Computed values

NiCo<sub>7</sub> (space group #25), biaxial ε<sub>∥</sub> = -0.75%, (001) plane by WC → N(E) within ~0.2 eV of E<sub>F</sub> 0.828 states/eV per atom, electron spin polarization in an energy window around E<sub>F</sub> -60.53 %, highest spin magnetic moment among all atomic sites 1.656 μB
Co<sub>5</sub>Fe<sub>3</sub> (space group #25), -0.75% uniaxial deformation along [001] by PBE → N(E) within ~0.2 eV of E<sub>F</sub> 0.875 states/eV per atom, electron spin polarization in an energy window around E<sub>F</sub> -64.76 %, highest spin magnetic moment among all atomic sites 2.743 μB, total energy per atom referenced to zero strain 0.584 meV/atom, longitudinal stress in uniaxial tension (+) or compression (−) -1.944 GPa
Pd<sub>4</sub>DyLi (space group #216) by LDA → N(E) within ~0.2 eV of E<sub>F</sub> 3.098 states/eV per atom, electron spin polarization in an energy window around E<sub>F</sub> -80.51 %, highest spin magnetic moment among all atomic sites 4.699 μB
CoRu<sub>3</sub> (space group #166), same cell size and shape as Ru<sub>3</sub>Rh by PBEsol (remark: doubtful) → N(E) within ~0.2 eV of E<sub>F</sub> 1.278 states/eV per atom, highest spin magnetic moment among all atomic sites 1.462 μB
gamma-CuTi-type AgZr by r²SCAN+SOC → N(E) within ~0.2 eV of E<sub>F</sub> 0.539 states/eV per atom, mean magnitude of the group velocity on the Fermi surface 5.053 10⁵ m/s
Mg<sub>2</sub>SbSe<sub>2</sub> (space group #194), same cell size and shape as Mg<sub>2</sub>SbTe<sub>2</sub> by r²SCAN+D4 (remark: doubtful) → N(E) within ~0.2 eV of E<sub>F</sub> 1.204 states/eV per atom
TaNbP2 (space group Pmm2), -3% biaxial strain in the (001) plane, other dimensions held by PBEsol (remark: doubtful) → N(E) within ~0.2 eV of E<sub>F</sub> 0.105 states/eV per atom
D03-ordered triiron aluminide by LDA → N(E) within ~0.2 eV of E<sub>F</sub> 0.890 states/eV per atom, mean magnitude of the group velocity on the Fermi surface 2.427 10⁵ m/s, electron spin polarization in an energy window around E<sub>F</sub> -35.90 %, highest spin magnetic moment among all atomic sites 2.329 μB; vs observed: ordered moment 1.5 μB (for Fe)